[PET-OMat-S (machine-learned potential)] HfTiB2 (P21/m, monoclinic): wavenumber of the lowest-lying optical phonon at the Brillouin zone centre (negative if imaginary) = 150.6 cm-1
[r2SCAN meta-GGA] Ta (Im-3m, cubic): atomic volume = 18.1 Å³/atom; vs expt.: volume = 18.06 Å³/atom (diffraction)
[DFT (PBEsol)] RuAl2 (I4/mmm, tetragonal), +1% biaxial strain in the (001) plane, other dimensions held (remark: without LO-TO splitting): ω_max(Γ) = 443 cm-1
[r2SCAN meta-GGA] NbWS4, 2D sheet, +0.8% biaxial strain in its plane: work function Φ = 6.10 eV
[optB86b-vdW] Sr2ScReO6 (Fm-3m), +2.25% biaxial strain in the (001) plane, other dimensions held: density of states within about 0.2 eV of the Fermi energy = 0.448 states/eV per atom
[DFT-LDA] MoC (F-43m, cubic): density of states within about 0.2 eV of the Fermi energy = 0.575 states/eV per atom, mean Fermi speed = 3.933 10⁵ m/s
[r2SCAN meta-GGA] Si2GeP4 (P21/m, monoclinic), +1.5% uniaxial strain along [001]: cell length a = 9.734 Å, cell length b = 3.682 Å, unit-cell parameter c = 9.975 Å, theoretical density = 2.701 g cm⁻³, mean NN distance = 2.249 Å, shortest Ge nearest-neighbour distance = 2.318 Å
[DFT (PBEsol)] HfW2Mo3C6 (P3m1, trigonal): enthalpy of formation = -0.22 eV/atom
[DFT (PBEsol)] CdZnTe2 (P3m1, trigonal): θD from elastic constants = 184.6 K
[GLLB-SC] Sc2GaAlO6 (P-6m2, hexagonal), at 16 GPa: electron band mass = 0.67 mₑ
[DFT-LDA] Al4HfZrC5 (R3m): cell length a = 3.302 Å, unit-cell parameter c = 40.50 Å, theoretical density = 5.700 g cm⁻³, mean NN distance = 2.068 Å, shortest Al nearest-neighbour distance = 1.930 Å, longest Al–neighbour distance in the first coordination sphere = 2.161 Å
[DFT (PBE)] ZrGeSiO6 (P2, monoclinic) (remark: doubtful): harmonic average of the effective mass of holes over crystal directions = 2.646 mₑ